Simulation summary

crystal  symmetry  theory  formation energy from the elements [eV atom⁻¹]  experiment
scheelite LuPO4  -  r2SCAN  -3.18  LuPO4 (I41/amd): formation enthalpy -1956 kJ/mol, or -3.378 eV/atom (powder, 298.15 K, oxide-melt solution calorimetry)
NbRh2Cu  P4/mmm, #123  r2SCAN  -0.42  -
Ca2GaSi  Amm2, #38  r2SCAN  -0.60  -
CaCdSnO4  Imma, #74  r2SCAN  -2.09  -
Sr2Ni4Sn3Sb  P-4m2, #115  r2SCAN  -0.43  -
RbCaCrCl6  P-31c, #163  r2SCAN+U+rVV10  -2.04  -
AgMgIrCl6  P-31c, #163  r2SCAN  -1.17  -
K3TcO2(CN)4  P-1, #2  r2SCAN  -0.59  -
Y2NiGa3  Pmm2  r2SCAN  -0.70  -
Nb4Mo3Cr  P4/mmm, #123  r2SCAN  -0.04  -
MgMn5Ti(PO4)6  P1  r2SCAN+U  -2.50  -
C14H34N4O4  P-1, #2  r2SCAN+rVV10  -0.36  -
Hf4Sn2CN  P-3m1  r2SCAN  -0.96  -
YSc2NiCu2Al3  Amm2, #38  r2SCAN  -0.53  -
B2 LiHg  -  r2SCAN  -0.38  formation enthalpy -20.8 kcal/mol, or -0.451 eV/atom
Ca2PtZn3Ga4  P-4m2, #115  r2SCAN  -0.51  -
Zr4SnC2Te  P-6m2, #187  r2SCAN  -0.94  -
Tm2MoO6  C2/c  r2SCAN  -3.27  -
LaBiCu2O2Te2  P4mm, #99  r2SCAN  -1.33  -
Hf8C5  R-3m  r2SCAN  -0.87  -
PtBi5  Cm  r2SCAN+rVV10  -0.03  -
Ca2CuWO6  P21/c, #14  r2SCAN+U  -2.50  -
Sc6NiRh5  Immm, #71  r2SCAN  -0.96  -
La4Bi3  I-43d, #220  r2SCAN+rVV10  -1.13  -
Li2FeP2O7  C2/c, #15  r2SCAN+U  -2.42  -
Ca2InMoO6  C2/m, #12  r2SCAN+U  -2.56  -
K2CuP2O7  Pnma, #62  r2SCAN  -2.20  -
K2FeNp3O12  C2/m, #12  r2SCAN  -2.58  -
Mg4Al3  C2/m, #12  r2SCAN  0.03  -
Ba5RhAu2  Pbam, #55  r2SCAN  -0.51  -
C24H16N2  Cm  r2SCAN+rVV10  0.04  -
Rb2LiCrI6  C2/m, #12  r2SCAN+U+rVV10  -1.18  -